First-principles data

r2SCAN meta-GGA predicts that Pd₄Sn₇Bi (C2/c) has a heat of formation of -0.29 eV/atom.
DFT (PBE) gives molybdenum diphosphide (Cmc2₁) a heat of formation of -0.55 eV/atom.
DFT (PBE) gives thallium monoiodide (F4̄3m) a heat of formation of -0.60 eV/atom. Measurements on TlI (Cmcm) find a formation enthalpy of -123.8 kJ/mol (298 K).
r2SCAN+D3 gives La2TeI2 (R-3m) a heat of formation of -1.74 eV/atom.
r2SCAN meta-GGA gives CsNbF₃ (Pm3̄m) a heat of formation of -2.63 eV/atom.
r2SCAN meta-GGA predicts that lanthanum oxide fluoride (Pnma) has a heat of formation of -4.12 eV/atom. Experiment gives LaOF (R-3m) a formation enthalpy of -1211 kJ/mol (powder, 298 K, oxide melt drop solution calorimetry).
r2SCAN meta-GGA predicts that K₂Pd₃Te₄ (Fmmm) has a heat of formation of -0.70 eV/atom.
HSEsol gives CsMg₄P₃ (R3̄m) a heat of formation of -0.72 eV/atom.
HSE06 hybrid DFT predicts that barium metaniobate (Pbam) has a heat of formation of -2.96 eV/atom.
r2SCAN meta-GGA predicts that clinosafflorite (cobalt diarsenide) has a heat of formation of -0.27 eV/atom. In the lab, it shows a formation enthalpy of -92.1 kJ/mol.
r2SCAN meta-GGA predicts that Na2CoFe2O5 (Cc) has a heat of formation of -1.63 eV/atom.
r2SCAN+D4 predicts that ThTeI₂ (Pnma) has a heat of formation of -1.30 eV/atom.